Computed values

When the (010) surface of FeNiB2 (Pmn21) (15.3 Å film) is calculated with BLYP, the density of states within about 0.2 eV of the Fermi energy is 0.789 states/eV per atom.
We ran PBEsol on a neutral vacancy on the Y sublattice in yttrium niobate (P2/c) (calculated in a cell of 24 atoms) and found that its calculated maximum bandgap in the neighbourhood of the Fermi energy is 2.695 eV and its calculated HOMO-LUMO energy gap ΔE_HL is 0.046 eV. In the lab, undoped YNbO4 (monoclinic fergusonite, C2/c) shows a band gap of 4.56 eV (powder, 300 K, diffuse reflectance).
When lithium iron(III) oxide (I41/amd) is calculated with PBEsol, the length of lattice vector a is 3.991 angstrom and the unit-cell parameter c is 8.122 angstrom. Experiment gives it a = 4.047, c = 8.749 Å (X-ray powder diffraction).
When a TaW3(010) slab (Cmmm) (9.0 Å thick film) is calculated with vdW-DF-C09 (remark: doubtful: it includes the strain energy of another functional's geometry), the E_surf is 3.7 J/m^2.
We ran PBE on Nb3W5 (Im-3m) and found that its density of states within about 0.4 eV of the Fermi energy is 0.492 states/eV per atom and its maximum phonon frequency at Γ (simulation cell) is 257.8 cm-1.
When LaNi2Pt3 (Cmmm) is calculated with optB88-vdW, the ΔE_f is -0.7 eV/atom.
When a WMoSi4(100) slab (C2/m) (12.2 Å thick film) is calculated with PBE, the average distance from each atom to its closest neighbor is 2.578 angstrom, the film thickness (nucleus to nucleus) is 10.28 angstrom and the shortest interatomic distance d_min is 2.522 angstrom.
When a neutral vacancy on the Nb sublattice in TiNbRu2 (Fm-3m) (32-atom supercell, elemental reference states) is calculated with r2SCAN (remark: doubtful: it includes the strain energy of another functional's geometry), the formation energy is 0.7 eV.
When InGaSe2 (R3m) is calculated with LDA, the lowest ω_opt(Γ) (< 0 if imaginary) is 46.22 cm-1.
When a neutral Li interstitial in KNaBr2F8 (I422) (calculated in a cell of 24 atoms) is calculated with PBE, the net magnetic moment of the simulation cell (spin only) is 1 μB and the maximum atom-resolved spin moment is 0.436 μB.
We ran PBEsol on a neutral vacancy on the N sublattice in TiHfCN (R3m) (calculated in a cell of 28 atoms) and found that its density of states within about 0.4 eV of the Fermi energy is 0.276 states/eV per atom.
When a MgHfN2(110) slab (I-42d) (8.6 Å thick film) is calculated with optB88-vdW, the E_vac − E_VBM is 3.9 eV.
We ran PBE on a rubidium oxide(10-11) slab (R-3m) (14.6 Å thick film) and found that its electron affinity is 1.5 eV.
We ran PBEsol on Ge substituting for Al (next to 9 Al and 4 Rh) in RhCuAl6 (P4/mmm) (1 in 24) and found that its length of lattice vector a is 2.801 angstrom, its unit-cell parameter c is 15.22 angstrom, its average nearest-neighbor distance at the 13-coordinate dopant site is 2.802 angstrom and its ΔV_atom/V_atom is -0.155 %.
We ran PBE on a neutral Cu interstitial in GeSi2O6 (C2) (36-atom cell) (remark: doubtful: the cell isn't fully relaxed) and found that its calculated maximum bandgap in the neighbourhood of the Fermi energy is 1.565 eV and its calculated HOMO-LUMO energy gap ΔE_HL is 0.451 eV.
We ran PBEsol on Si3Ge3N8 (R-3m) and found that its calculated density is 5.387 g/cc, its average distance from each atom to its closest neighbor is 1.837 angstrom, its length of lattice vector a is 5.653 angstrom, its unit-cell parameter c is 13.84 angstrom, its average bond length from Ge to its 4 closest atoms is 1.973 angstrom and its average bond length from Si to its 4 closest atoms is 1.836 angstrom.
When Ca2OsH6 (Fm-3m) is calculated with PW91 (remark: doubtful), the m_h* (harmonic average over directions) is 5.747 m₀.
When the (100) surface of FeCoB2 (Pmn21) (4.5 Å film) is calculated with PBE, the density of states within about 0.2 eV of the Fermi energy is 0.633 states/eV per atom, the spin polarization near the Fermi level is -31.33 % and the maximum atom-resolved spin moment is 1.863 μB.
We ran PBEsol on a (0001) film of TaCo3 (about 10 Å thick, with Ag for the outermost Co) and found that its magnetic moment is 0.1 μB/atom.
When a neutral H interstitial in L12 Ni3Fe (Pm-3m) (32-atom cell) is calculated with WC, the density of states within about 0.4 eV of the Fermi energy is 0.854 states/eV per atom, the spin polarization near the Fermi level is -58.93 % and the maximum atom-resolved spin moment is 2.942 μB.
We ran PBE on a monoclinic gallium(III) sulfide(010) slab (6.6 Å thick film) and found that its average distance from each atom to its closest neighbor is 2.283 angstrom, its film thickness (nucleus to nucleus) is 5.080 angstrom and its shortest interatomic distance d_min is 2.213 angstrom.
We ran PBEsol on an Al dopant on a Fe site (next to 8 Fe and 4 Ni) in Fe2CoNi2 (I4mm) (x_Al = 25%) (remark: doubtful) and found that its density of states within about 0.4 eV of the Fermi energy is 1.167 states/eV per atom, its spin polarization near the Fermi level is -44.72 % and its net magnetic moment of the simulation cell (spin only) is 11.9 μB.
We ran rev-vdW-DF2 on a nanosheet of orthorhombic germanium monosulfide (2-layer-thick film) and found that its average distance from each atom to its closest neighbor is 2.437 angstrom, its thickness excluding van der Waals radii is 7.880 angstrom and its mean layer spacing is 5.252 angstrom.
We ran PBE on an InGaN2(010) slab (R-3m) (4.8 Å thick film) and found that its WF is 4.7 eV.
We ran r2SCAN on a NbSiAs(100) slab (P4/nmm) (8.7 Å thick film) (remark: doubtful: it includes the strain energy of another functional's geometry) and found that its E_surf is 2.0 J/m^2.
We ran PET-OMat-S (machine-learned potential) on a P dopant on a Te site (next to 3 Sc) in Sc2Ge2Te5 (P-3m1) (substitution level 1/20) (remark: doubtful: it includes the strain energy of another functional's geometry) and found that its substitution energy E_sub is 1.0 eV.
When sodium sulfate-III is calculated with PBEsol, the mean atomic volume is 12 Å3/atom. When it is measured, the volume is 12.57 Å³/atom (diffraction).
When sodium peroxide (P-62m) is calculated with PBEsol, the length of lattice vector a is 6.201 angstrom, the unit-cell parameter c is 4.437 angstrom, the calculated density is 2.629 g/cc, the average distance from each atom to its closest neighbor is 1.940 angstrom and the average O nearest-neighbor distance is 1.527 angstrom. As measured, it has a = 6.22, c = 4.47 Å (hexagonal) and a density of 2.55 g/cm³ (hexagonal).
We ran PET-OMAD-S (machine-learned potential) on a neutral Ru-on-Ta antisite in TaRu3 (Pm-3m) (in the ruthenium-rich limit, using a cell of 32 atoms) and found that its formation energy is 0.7 eV.
We ran PBE+D3 on a sheet of SiS2 (P21/c) (3 layers) and found that its calculated energy band gap is 3.1 eV.
We ran PBE on a neutral B interstitial in PtZn2 (Fm-3m) (in the zinc-rich limit, using a cell of 24 atoms) (remark: doubtful) and found that its formation energy is 0.6 eV.
We ran SevenNet-0 (machine-learned potential) on a neutral Ga interstitial in GaAl3N4 (P3m1) (32-atom cell, from the pure elements) and found that its formation energy is 7.4 eV.